{"formula": "BaScF5", "sg": "P4/mmm", "case": "on the lattice of BaYF5", "xc": "DFT-r2SCAN", "remark": "without LO-TO splitting", "highest Γ-point phonon frequency [cm-1]": 457}
{"formula": "Cs2TeCl4IBr", "sg": "I4mm", "xc": "PBEsol+D3", "directional harmonic mean hole mass ⟨1/m_h*⟩⁻¹ [mₑ]": 1.770, "ω_max(Γ) of the simulation cell [cm-1]": 262.0, "E_mix (ref. Cs2TeCl4Br2 and Cs2TeCl4I2, both I4/mmm) [meV atom⁻¹]": 4.620}
{"formula": "NaCdBi", "sg": "F-43m", "xc": "AM05", "average volume per atom [Å3/atom]": 29.7}
{"formula": "Ti2SiC", "sg": "P6_3/mmc", "xc": "r2SCAN+SOC", "average volume per atom [Å3/atom]": 12.9}
{"formula": "1T-zirconium(IV) sulfide", "xc": "r2SCAN+D3(BJ)", "mass per unit volume [g/cm3]": 3.788, "average nearest-neighbour interatomic distance [Å]": 2.562, "unit cell dimension a [Å]": 3.670, "c [Å]": 5.839, "average distance from Zr to its 6 nearest neighbors [Å]": 2.562, "experiment": "density = 3.87 g/cm³ (C6 (CdI2 type), 298 K), a = 3.661, c = 5.815 Å"}
{"formula": "Ge2S3Se", "sg": "Pm", "xc": "r2SCAN+rVV10", "remark": "doubtful", "electron band mass [mₑ]": 0.43}
{"formula": "Cd3AsClI2", "sg": "Pm", "case": "lattice parameters set to Cd3SbClI2 values", "xc": "EV93", "calculated energy gap [eV]": 1.22}
{"formula": "InAl3N3As", "sg": "Pm", "xc": "PET-OMAD-S (machine-learned potential)", "remark": "without LO-TO splitting", "highest Γ-point phonon frequency [cm-1]": 706}
{"formula": "SbAl2B2As5", "sg": "R3m", "xc": "r2SCAN+D3(BJ)-ATM+SOC", "N(E) within ~0.2 eV of E_F [states/eV per atom]": 0.376}
{"formula": "BaAu2O4", "sg": "I4_1/a", "case": "+1.2% [001] uniaxial strain", "xc": "WC", "elastic strain energy [meV atom⁻¹]": 1.063, "σ (uniaxial, tension positive) [GPa]": 1.906}
{"formula": "CsRb2NbSe3Te", "sg": "Cm", "xc": "MACE-MPA-0 (machine-learned potential)", "Θ_D (elastic) [K]": 128.8}
{"formula": "Ta3TiC4", "sg": "Pmmm", "xc": "r2SCAN+SOC", "average volume per atom [Å3/atom]": 10.9}
{"formula": "As4Te3SeCl4", "sg": "P1", "xc": "r2SCAN+D3(BJ)", "average volume per atom [Å3/atom]": 26.7}
{"formula": "B3PAsSb", "sg": "P3m1", "case": "-0.75% biaxial strain parallel to (0001)", "xc": "DFT-PBEsol", "elastic strain energy [meV atom⁻¹]": 1.764, "average in-plane stress (tensile positive) [GPa]": -2.620}
{"formula": "LaRu2SiAs", "sg": "I4mm", "case": "+1% biaxial strain in the (001) plane", "xc": "WC", "N(E) within ~0.2 eV of E_F [states/eV per atom]": 0.442}
{"formula": "In2PdNi", "sg": "P4/mmm", "xc": "HSEsol", "remark": "without LO-TO splitting", "highest Γ-point phonon frequency [cm-1]": 198}
{"formula": "TiSe2", "sg": "P63mc", "case": "-1.6% biaxial strain in the (0001) plane", "xc": "r2SCAN+D3(BJ)", "out-of-plane strain normal to (0001) [%]": 0.810}
{"formula": "Sr2YLaIr", "sg": "P4/mmm", "xc": "r2SCAN-L", "heat of formation [eV per atom]": -0.07}
{"formula": "ZnSiSbAs", "sg": "I2_12_12_1", "xc": "DFT-r2SCAN", "remark": "doubtful", "direction-averaged optical dielectric constant": 13.05, "polarization-averaged long-wavelength refractive index": 3.613}
{"formula": "HfWC", "sg": "P31m", "xc": "r2SCAN+SOC", "heat of formation [eV per atom]": -0.47}
{"formula": "zirconium monoarsenide (ZrAs)", "sg": "P6_3/mmc", "case": "relaxed from the NiAs structure type", "xc": "WC", "remark": "doubtful: it includes the strain energy of another functional's geometry", "relative energy vs. the P63/mmc polymorph [meV atom⁻¹]": 82.41}
{"formula": "BiAsTe3", "sg": "P2_1/m", "xc": "DFT-HSE06", "calculated energy gap [eV]": 0.86}
{"formula": "La2ScRhZn2", "sg": "I4/mmm", "xc": "WC", "remark": "doubtful: it includes the strain energy of another functional's geometry", "E_mix (ref. Sc3RhZn2 and La3RhZn2, both P4/mmm) [meV atom⁻¹]": 60.47}
{"formula": "Li2CaMgBrCl5", "sg": "P1", "xc": "DFT-r2SCAN", "remark": "doubtful", "electron band mass [mₑ]": 1.24}